Calculated properties

Formula	Symmetry	Case	Method	Remark	Result	lab value
K3TaSe2Po2	Fmm2	Te substituting for Po, 1 in 8	HSE	-	calculated max. energy gap near E_F 2.021 eV; calculated occupied-unoccupied gap 2.021 eV	-
TlSbO3	R-3	neutral v(O) defect, cell size N_atoms = 30	BLYP	-	calculated max. energy gap near E_F 1.396 eV; calculated occupied-unoccupied gap 1.396 eV	-
S	P3_221	Cd(S) defect (site 1 of 2), 5.56% Cd substitution	GW (G0W0 from PBEsol)	-	calculated max. energy gap near E_F 2.061 eV; calculated occupied-unoccupied gap 2.061 eV	undoped S (orthorhombic, Fddd): band gap 2.6 eV
wurtzite CdSe	P6_3mc	Nb(Cd) defect, 12.5% Nb substitution	GGA-PBEsol	doubtful: the moment doesn't fit the electron count, so bands are partly filled on this k-mesh	calculated max. energy gap near E_F 0.872 eV; calculated occupied-unoccupied gap 0.000 eV	undoped CdSe (hexagonal, P63mc): band gap 1.7 eV
Ge3Si	P21/m	Al substituting for Ge (site 1 of 3), 1 in 48	HSE	-	calculated max. energy gap near E_F 0.553 eV; calculated occupied-unoccupied gap 0.000 eV	-
InGa3Se4	P6_3mc	-	HSEsol+SOC	-	calculated max. energy gap near E_F 1.415 eV; calculated occupied-unoccupied gap 1.415 eV	-
InGa6P2As5	Cm	neutral Ga(P) defect (next to 2 Ga and 2 In), cell size N_atoms = 28	r²SCAN	-	calculated max. energy gap near E_F 0.217 eV; calculated occupied-unoccupied gap 0.000 eV	-
MgCdS2	P3m1	neutral Mg vacancy (site 1 of 3), 48-atom cell	DD-r2SCANH	-	calculated max. energy gap near E_F 1.790 eV; calculated occupied-unoccupied gap 1.471 eV; net spin magnetization integrated over the cell 2 μ_B; largest atomic spin magnetic moment 0.410 μ_B	-
HfSnGe2O8	C2/m	-	HSE	-	calculated max. energy gap near E_F 3.756 eV; calculated occupied-unoccupied gap 3.756 eV	-
K5AuP2	P63/mmc	Cs substituting for K (next to 7 K and 4 P), 1 in 30	B3LYP	-	calculated max. energy gap near E_F 1.541 eV; calculated occupied-unoccupied gap 1.541 eV	-
Ge2Sb4STe7	Pm	neutral Ge interstitial, 28-atom cell	HSE	-	calculated max. energy gap near E_F 0.319 eV; calculated occupied-unoccupied gap 0.000 eV	-
Li4ZnN2	R-3m	-	DD-PBE0	-	calculated max. energy gap near E_F 2.289 eV; calculated occupied-unoccupied gap 2.289 eV	-
Ga3AlP4	I212121	Si substituting for P (next to 1 Al and 3 Ga), 1 in 16	HSE	doubtful: the cell isn't fully relaxed	calculated max. energy gap near E_F 1.736 eV; calculated occupied-unoccupied gap 0.000 eV	-
Al6N2P3As	Cm	neutral P(N) defect (site 2 of 2), cell size N_atoms = 36	HSE	-	calculated max. energy gap near E_F 1.455 eV; calculated occupied-unoccupied gap 1.455 eV	-
C3Se2Cl4	P2_1/m	-	HSE06+D3(BJ)	-	calculated max. energy gap near E_F 2.532 eV; calculated occupied-unoccupied gap 2.532 eV	-
CaAgF4	C2/c	neutral F(i) defect, cell size N_atoms = 24	HSE	-	calculated max. energy gap near E_F 3.099 eV; calculated occupied-unoccupied gap 0.880 eV; net spin magnetization integrated over the cell 1 μ_B; largest atomic spin magnetic moment 0.641 μ_B	-
Ta2O5	Cmmm	neutral Ti(i) defect, cell size N_atoms = 28	DD-r2SCANH	-	calculated max. energy gap near E_F 2.683 eV; calculated occupied-unoccupied gap 1.692 eV	undoped Ta2O5 (phase not stated): band gap 4.0 eV (approximate)
PbCd3SeTe3	Pmm2	neutral Te-on-Se antisite, 32-atom cell	vdW-DF3-opt2	-	calculated max. energy gap near E_F 0.974 eV; calculated occupied-unoccupied gap 0.974 eV	-
Bi2STeI2	-	Br(I) defect (site 2 of 2) in a sheet, 1/12 substitution	vdW-DF-cx	-	calculated max. energy gap near E_F 1.388 eV; calculated occupied-unoccupied gap 1.388 eV	-
PbRuTeO6	P312	neutral Pb(i) defect, cell size N_atoms = 27	PBE0	-	calculated max. energy gap near E_F 1.848 eV; calculated occupied-unoccupied gap 1.848 eV; net spin magnetization integrated over the cell 4 μ_B; largest atomic spin magnetic moment 1.482 μ_B	-
La3CuGeS7	P6_3	Bi(S) defect (site 2 of 3), 1/14 substitution	HSEsol	doubtful: a hybrid seldom loses a moment, so this one has probably kept a false state from its start	calculated max. energy gap near E_F 1.383 eV; calculated occupied-unoccupied gap 0.000 eV; net spin magnetization integrated over the cell 0.000 μ_B; largest atomic spin magnetic moment 0.000 μ_B	undoped La3CuGeS7 (hexagonal, P63): band gap 2.57 eV (approximate)
CaMgP	I4/mmm	neutral v(Ca) defect, cell size N_atoms = 30	HSE	-	calculated max. energy gap near E_F 0.243 eV; calculated occupied-unoccupied gap 0.000 eV	-
Zn4SSe3	P3m1	-	HSEsol	-	calculated max. energy gap near E_F 2.400 eV; calculated occupied-unoccupied gap 2.400 eV	-
Hg2Mo2O7	P-1	K(Hg) defect (site 2 of 2), 1/8 substitution	HSE	-	calculated max. energy gap near E_F 1.204 eV; calculated occupied-unoccupied gap 1.134 eV; net spin magnetization integrated over the cell 1 μ_B; largest atomic spin magnetic moment 0.269 μ_B	-
Ga5Al3N8	R3m	-	HSE12	-	calculated max. energy gap near E_F 3.951 eV; calculated occupied-unoccupied gap 3.951 eV	-
Cs2PtCl2Br2	Pmm2	Se(Br) defect, 1/8 substitution	HSE	-	calculated max. energy gap near E_F 1.347 eV; calculated occupied-unoccupied gap 1.347 eV; net spin magnetization integrated over the cell 1 μ_B; largest atomic spin magnetic moment 0.408 μ_B	-
beta-GaS	-	B(Ga) defect, 1/16 substitution	HSE06+D3(BJ)	-	calculated max. energy gap near E_F 2.098 eV; calculated occupied-unoccupied gap 2.098 eV	undoped GaS (beta, hexagonal layered, P63/mmc): band gap 2.62 eV (single crystal, 10 K, optical transmission)
GaAlB2N4	P3m1	-	PBE0	-	calculated max. energy gap near E_F 5.100 eV; calculated occupied-unoccupied gap 5.100 eV	-
CdHgZn2S4	Pm	Cu(Cd) defect, 1/4 substitution	r2SCAN+rVV10	-	calculated max. energy gap near E_F 0.835 eV; calculated occupied-unoccupied gap 0.000 eV	-
LiInW2O8	C2/c	neutral v(O) defect (site 2 of 4), cell size N_atoms = 48	HSE	-	calculated max. energy gap near E_F 2.913 eV; calculated occupied-unoccupied gap 2.913 eV	-
Mg2SnSiP4	I-4	Pb(Sn) defect, 1/8 substitution	LC-ωPBE	-	calculated max. energy gap near E_F 6.634 eV; calculated occupied-unoccupied gap 6.634 eV	-
Bi2OS2	Cmc21	neutral S vacancy (9-fold site), 30-atom cell	optB88-vdW	-	calculated max. energy gap near E_F 0.543 eV; calculated occupied-unoccupied gap 0.543 eV	Bi2OS2 (P4/nmm): optical gap 0.99 eV (from a Tauc plot that assumes a direct transition, at an unstated temperature, by diffuse reflectance, on a powder)